Computed values

MACE-MPA-0 (machine-learned potential) gives CrIr6Ru2 (C2/m, No. 12) an average volume per atom of 14.1 Å^3/atom.

r2SCAN gives ZrCu6Al (P4/mmm) a density of states N(E) averaged over approximately EF ± 0.2 eV of 0.517 states/eV per atom.

SevenNet-0 (machine-learned potential) gives CaInSSe (R3m, No. 160) a B0 of 44 GPa.

optB86b-vdW predicts that C3CrTiW (P-6m2, No. 187) (P-6m2 site ordering, fraction of unlike pairs = 14%) (remark: doubtful: it includes the strain energy of another functional's geometry) has a ΔE relative to the P3m1 configuration of -0.114 meV/atom.

WC predicts that YRh2P2 (P4/nmm) (remark: doubtful: it includes the strain energy of another functional's geometry) has an E_f of -1.14 eV/atom.

MACE-MPA-0 (machine-learned potential) gives tetragonal CaO4W (uniaxial strain ∥ [001]: -1.5%) an average volume per atom of 13.6 Å^3/atom. As measured, unstrained CaO4W (I41/a) has a volume of 13.03 Å³/atom (diffraction).

PBEsol gives monoclinic O2Zr (uniaxial strain ∥ [001]: -3%) (remark: doubtful) a reciprocal of the direction-averaged inverse hole effective mass of 1.785 m₀.

HSE06 predicts that M-NbO4Y (+3.38% [100]/[010] shear strain) has an average electron effective mass of 1.29 m₀.

r2SCAN gives Y3Si2C2 (I4/mmm) an average volume per atom of 18.0 Å^3/atom.

rVV10 gives TiWS3Se (R3m) a calculated Eg of 0.00 eV.

PET-OMAD-S+D3(BJ) (machine-learned potential) predicts that As5In7Sb2 (R3m, No. 160) has an elastic stiffness coefficient c44 of 20.37 GPa, a polycrystalline Poisson's ratio ν (Hill average) of 0.319, an empirically estimated Vickers hardness of 3.420 GPa, an isotropic aggregate VP of 3.825 km/s, a S-wave velocity of the polycrystalline material of 1.974 km/s and a θD from elastic constants of 214.1 K.

HSE06 gives Co2PdSn4 (C2/m, No. 12) a calculated Eg of 0.00 eV.

r2SCAN gives CSi5Sn4 (R3m, No. 160) a density of states N(E) averaged over approximately EF ± 0.2 eV of 0.061 states/eV per atom.

r2SCAN gives BiO2 (C2/c, No. 15) (+1% isotropic strain within the (001) plane) a reciprocal of the direction-averaged inverse hole effective mass of 1.979 m₀, a strain energy of 1.285 meV/atom and a mean in-plane stress σ∥ (positive = tensile) of 1.663 GPa.

MACE-MPA-0 (machine-learned potential) predicts that IrMgMnPt (F-43m, No. 216) (remark: not the ground state; without LO-TO splitting) has a highest Γ-point phonon frequency of 328 cm⁻¹.

PBEsol predicts that CuNaSe (Cmme, No. 67) (-1% isotropic strain within the (001) plane) has a distance from copper to the furthest atom in its first coordination sphere of 2.248 angstrom and an ε⊥ (normal to the (001) plane) of 2.133 %.

PBEsol0 gives CuIn2SbSe2 (I-4m2, No. 119) (at the lattice parameters of CuIn2AsSe2) a calculated Eg of 1.03 eV.

HSE06+D3(BJ) predicts that MoS5Se3W2Zr (Pm, No. 6) (uniaxial strain ∥ [100]: +0.5%) (remark: doubtful: the average over energy may be far from the value at the Fermi level itself, and can even change the other way) has a density of states N(E) averaged over approximately EF ± 0.4 eV of 0.155 states/eV per atom.

HSE06 gives AsBi3Ca8O2 (Amm2, No. 38) a calculated Eg of 1.65 eV.

HSE06 predicts that KNbS2 (P-6m2) has an average volume per atom of 19.9 Å^3/atom. As measured, KNbS2 (P63/mmc) has a volume of 19.65 Å³/atom (diffraction).

PBEsol predicts that ordered GeZr0.5Ti0.5O3 (Pm, No. 6) (remark: doubtful) has an average electron effective mass of 1.36 m₀.

LDA predicts that La8Cu2Ag (C2/m) (-2.4% biaxial strain in the (010) plane) has a density of states N(E) averaged over approximately EF ± 0.4 eV of 1.153 states/eV per atom.

r2SCAN predicts that Hf2IrMn3Ti2 (Pmmm, No. 47) (+0.8% isotropic strain within the (100) plane) (remark: doubtful) has a density of states N(E) averaged over approximately EF ± 0.2 eV of 0.655 states/eV per atom, a spin polarization near EF of -73.08 % and a maximum site-projected spin moment of 1.170 Bohr magnetons.

PBEsol gives ordered Ca2IrPtAl0.5Ga0.5 (C2, No. 5) a density of states N(E) averaged over approximately EF ± 0.2 eV of 0.448 states/eV per atom.

r2SCAN+rVV10 gives Mo3Se4TaTe4 (Pm, No. 6) an average volume per atom of 23.8 Å^3/atom.

AM05 gives TaNbB3 (Amm2) (+1.5% uniaxial strain along [010]) a calculated Eg of 0.00 eV.

vdW-DF-cx gives Al2CoNi (Pmma, No. 51) (+1% isotropic strain within the (010) plane) a density of states N(E) averaged over approximately EF ± 0.2 eV of 0.527 states/eV per atom.

PBEsol gives As3Lu3P2SbSc3 (Cm, No. 8) a mass density of 7.000 g/cm^3, an average nearest-neighbor distance of 2.694 angstrom, a lattice parameter a of 17.00 angstrom, a cell parameter along the b axis of 3.897 angstrom, a unit-cell parameter c of 7.852 angstrom and a conventional unit cell angle β of 103.0 °.

r2SCAN+rVV10 gives Al2MgP2 (P6_3/mmc, No. 194) an E_f of -0.56 eV/atom.

HSE06+D3(BJ) gives ordered TaSnS3.5Se0.5 (P3m1, No. 156) an average volume per atom of 20.1 Å^3/atom.

PET-OMAD-S (machine-learned potential) gives O5PV (P4/nmm, No. 129) (initially P4/nmm) a B0 of 51 GPa.

rVV10 gives C5H5NO3S (P21/c) (at 6 GPa) an average volume per atom of 8.2 Å^3/atom. In the lab, C5H5NO3S (P21/c) at ambient pressure shows a volume of 10.26 Å³/atom (298 K, diffraction).